Calculated properties

| crystal | space group | experimental value | theory | result |
|---|---|---|---|---|
| Na2Te | Fm-3m | - | PBEsol | wavenumber of the lowest-lying optical phonon at the Brillouin zone centre (negative if imaginary) 136.7 cm⁻¹; average high-frequency dielectric constant 4.397; directionally averaged long-wavelength refractive index 2.097; birefringence (ne − no) 0.000 |
| half-Heusler LiInSn | F-43m | volume 24.80 Å³/atom (diffraction) | PET-OMAD-S (machine-learned potential) | cell volume per atom 24.8 Å^3/atom |
| stannite Cu2CdSiTe4 | - | - | PBEsol | calculated band-gap energy 0.39 eV |
| zinc telluride (ZnTe) | - | band gap 2.28 eV (298 K) | RPBE | calculated minimum direct band gap 1.514 eV |